Task: estimate the PET-OMat-S (machine-learned potential) result for orthorhombic Al2Ga2PSb3 (space group Amm2, no. 38).
Answer: minimum optical phonon frequency ω_min at the Γ point (imaginary modes negative) 34.61 1/cm, directionally averaged lattice thermal conductivity κ_L at 300 K 14.29 W m-1 K-1 and Tr(κ_L)/3 at 300 K with zero isotopic mass variance 14.58 W m-1 K-1

Task: estimate the HSE06 hybrid DFT result for orthorhombic Ir5W3 (space group Amm2, no. 38).
Answer: minimum optical phonon frequency ω_min at the Γ point (imaginary modes negative) 103.4 1/cm

Task: estimate the r2SCAN meta-GGA result for trigonal Ta2TiSi2C5 (space group P3m1, no. 156).
Answer: minimum optical phonon frequency ω_min at the Γ point (imaginary modes negative) 54.22 1/cm

Task: estimate the DFT (PBEsol) result for rocksalt CdO (-0.8% uniaxial strain parallel to [001]).
Answer: minimum optical phonon frequency ω_min at the Γ point (imaginary modes negative) 244.4 1/cm

Q: What does PET-OMAD-S (machine-learned potential) give for tetragonal ordered RuGe0.4Si0.6 (space group P4/mmm, no. 123)?
A: The minimum optical phonon frequency ω_min at the Γ point (imaginary modes negative) is 58.53 1/cm.

Q: What does PET-OMat-S (machine-learned potential) give for hexagonal CuHfGe (space group P63mc, no. 186) (in the HfCuSn lattice)?
A: The minimum optical phonon frequency ω_min at the Γ point (imaginary modes negative) is 78.91 1/cm.

Task: estimate the r2SCAN+D3(BJ) result for tetragonal Cs2GeF2Cl4 (space group I4/mmm, no. 139) (under 3 GPa).
Answer: minimum optical phonon frequency ω_min at the Γ point (imaginary modes negative) 14.46 1/cm, mean clamped-ion dielectric constant 2.786, directionally averaged long-wavelength refractive index 1.669 and double refraction (n_e − n_o) -0.069

Task: estimate the HSE06 hybrid DFT result for Cr3N2 (space group R-3m).
Answer: minimum optical phonon frequency ω_min at the Γ point (imaginary modes negative) 152.9 1/cm

Task: estimate the DFT (PBEsol) result for Ag2P2O7 (space group C2/m).
Answer: minimum optical phonon frequency ω_min at the Γ point (imaginary modes negative) 52.29 1/cm

Q: What does r2SCAN meta-GGA give for Ta3Nb2W (space group Cmmm)?
A: The minimum optical phonon frequency ω_min at the Γ point (imaginary modes negative) is 103.1 1/cm.

Q: What does HSE06 hybrid DFT give for tetragonal BaSiN2 (space group I-42d, no. 122)?
A: The minimum optical phonon frequency ω_min at the Γ point (imaginary modes negative) is 87.09 1/cm.

Task: estimate the HSE06 hybrid DFT result for orthorhombic PbPt5 (space group Cmmm, no. 65).
Answer: minimum optical phonon frequency ω_min at the Γ point (imaginary modes negative) 57.70 1/cm

Task: estimate the r2SCAN meta-GGA result for tetragonal TlCs4I4Cl (space group I4, no. 79) (-1.6% uniaxial strain parallel to [100]).
Answer: minimum optical phonon frequency ω_min at the Γ point (imaginary modes negative) 22.29 1/cm

Task: estimate the PET-OMat-S (machine-learned potential) result for hexagonal Ni2Sc2GeSi (space group P-6m2, no. 187).
Answer: minimum optical phonon frequency ω_min at the Γ point (imaginary modes negative) -100.6 1/cm

Task: estimate the PET-OMat-S (machine-learned potential) result for V5Ni (space group Cmmm) (at 3 GPa).
Answer: minimum optical phonon frequency ω_min at the Γ point (imaginary modes negative) 146.7 1/cm

Q: What does DFT (PBEsol) give for rhombohedral AlMgScO4 (space group R3m, no. 160)?
A: The minimum optical phonon frequency ω_min at the Γ point (imaginary modes negative) is 140.2 1/cm and the κ_lat ⊥ c at 300 K is 22.09 W m-1 K-1.
In the lab, AlMgScO4 (R-3m) shows a thermal conductivity of 4.2 W/(m K) (295 K, laser flash).

Task: estimate the DFT (PBEsol) result for rhombohedral Ag3Rb3Sb2 (space group R-3m, no. 166).
Answer: minimum optical phonon frequency ω_min at the Γ point (imaginary modes negative) 41.53 1/cm, mean clamped-ion dielectric constant 8.185 and directionally averaged long-wavelength refractive index 2.861

Q: What does DFT (PBEsol) give for hexagonal Zn5Rb (space group P6/mmm, no. 191)?
A: The minimum optical phonon frequency ω_min at the Γ point (imaginary modes negative) is 68.68 1/cm, the basal-plane resistivity due to electron-phonon scattering at 300 K is 76.77 uOhm cm, the phonon-limited electrical resistivity ρ_c at 300 K is 16.21 uOhm cm, the electron-phonon coupling constant λ is 1.391 and the mean free path of electrons at 300 K is 3.573 nm.

Task: estimate the r2SCAN meta-GGA result for wurtzite SiC (+1.5% shear, axes [1-100] and [0001]).
Answer: minimum optical phonon frequency ω_min at the Γ point (imaginary modes negative) 271.3 1/cm, directionally averaged lattice thermal conductivity κ_L at 300 K 471.9 W m-1 K-1, κ_lat ⊥ c at 300 K 493.2 W m-1 K-1, phonon thermal conductivity along the c-axis at 300 K 429.4 W m-1 K-1 and Tr(κ_L)/3 at 300 K with zero isotopic mass variance 532.6 W m-1 K-1
In the lab, SiC (6H, P63mc) shows a thermal conductivity of 4.9 W/(cm K) (single crystal, in the basal plane, 300 K, n-type, N impurity 1e17 per cm3, longitudinal heat flow). In the lab, unstrained SiC (4H, P63mc) shows a thermal conductivity of 5 W/(cm K) and a thermal conductivity of 345 W/(m K) (single crystal, along c, 300 K, semi-insulating).

Q: What does MACE-MPA-0 (machine-learned potential) give for monoclinic Bi2PtPdSr2 (space group Pc, no. 7)?
A: The minimum optical phonon frequency ω_min at the Γ point (imaginary modes negative) is 14.53 1/cm.

Q: What does DFT-LDA give for cubic KRbS (space group F-43m, no. 216)?
A: The minimum optical phonon frequency ω_min at the Γ point (imaginary modes negative) is 111.2 1/cm.

Task: estimate the DFT (PBEsol) result for tetragonal TiSnGe2Te2 (space group P4mm, no. 99).
Answer: minimum optical phonon frequency ω_min at the Γ point (imaginary modes negative) 39.29 1/cm

Q: What does DFT-LDA give for CaC2-type BaO2 (+1.5% uniaxial strain parallel to [001])?
A: The minimum optical phonon frequency ω_min at the Γ point (imaginary modes negative) is 174.3 1/cm, the mean clamped-ion dielectric constant is 3.679, the directionally averaged long-wavelength refractive index is 1.918 and the double refraction (n_e − n_o) is 0.053.
In experiments on unstrained BaO2 (I4/mmm), the refractive index is 1.85 (at 589 nm, greatest principal value).

Task: estimate the r2SCAN meta-GGA result for rhombohedral BiInO3 (space group R-3, no. 148).
Answer: minimum optical phonon frequency ω_min at the Γ point (imaginary modes negative) 99.47 1/cm, directionally averaged lattice thermal conductivity κ_L at 300 K 3.056 W m-1 K-1, κ_lat ⊥ c at 300 K 3.314 W m-1 K-1, phonon thermal conductivity along the c-axis at 300 K 2.542 W m-1 K-1 and Tr(κ_L)/3 at 300 K with zero isotopic mass variance 3.057 W m-1 K-1

Task: estimate the PET-OMat-S (machine-learned potential) result for orthorhombic CuPt2Ta (space group Pmmm, no. 47).
Answer: minimum optical phonon frequency ω_min at the Γ point (imaginary modes negative) 93.07 1/cm

Q: What does AM05 give for HfZr2 (space group P6/mmm) (-1.5% biaxial strain in the (0001) plane, other dimensions held)?
A: The minimum optical phonon frequency ω_min at the Γ point (imaginary modes negative) is 84.98 1/cm.

Q: What does MACE-MPA-0+D3(BJ) (machine-learned potential) give for monoclinic ScSeF (space group C2/m, no. 12) (+2.25% equibiaxial strain in (001), other strain components zero)?
A: The minimum optical phonon frequency ω_min at the Γ point (imaginary modes negative) is 83.74 1/cm.

Task: estimate the DFT (PBEsol) result for monoclinic Cd2Be2SeS3 (space group Pm, no. 6).
Answer: minimum optical phonon frequency ω_min at the Γ point (imaginary modes negative) 49.16 1/cm, mean clamped-ion dielectric constant 6.183 and directionally averaged long-wavelength refractive index 2.486

Q: What does DFT-LDA give for tetragonal SnV2 (space group I4/mmm, no. 139) (under 9 GPa)?
A: The minimum optical phonon frequency ω_min at the Γ point (imaginary modes negative) is 195.6 1/cm.

Task: estimate the DFT (PBEsol) result for Al2PAs (space group P3m1).
Answer: minimum optical phonon frequency ω_min at the Γ point (imaginary modes negative) 82.39 1/cm, directionally averaged lattice thermal conductivity κ_L at 300 K 45.70 W m-1 K-1, κ_lat ⊥ c at 300 K 50.80 W m-1 K-1, phonon thermal conductivity along the c-axis at 300 K 35.49 W m-1 K-1 and Tr(κ_L)/3 at 300 K with zero isotopic mass variance 45.70 W m-1 K-1

Task: estimate the r2SCAN meta-GGA result for orthorhombic GeS2 (space group Fdd2, no. 43) (+1.6% uniaxial strain parallel to [010]).
Answer: minimum optical phonon frequency ω_min at the Γ point (imaginary modes negative) 35.95 1/cm

Q: What does PET-MAD-S 1.6 (machine-learned potential) give for trigonal ordered In0.25Ga0.75Sb (space group P3m1, no. 156)?
A: The minimum optical phonon frequency ω_min at the Γ point (imaginary modes negative) is 33.80 1/cm, the directionally averaged lattice thermal conductivity κ_L at 300 K is 13.87 W m-1 K-1, the κ_lat ⊥ c at 300 K is 15.48 W m-1 K-1, the phonon thermal conductivity along the c-axis at 300 K is 10.64 W m-1 K-1 and the Tr(κ_L)/3 at 300 K with zero isotopic mass variance is 14.04 W m-1 K-1.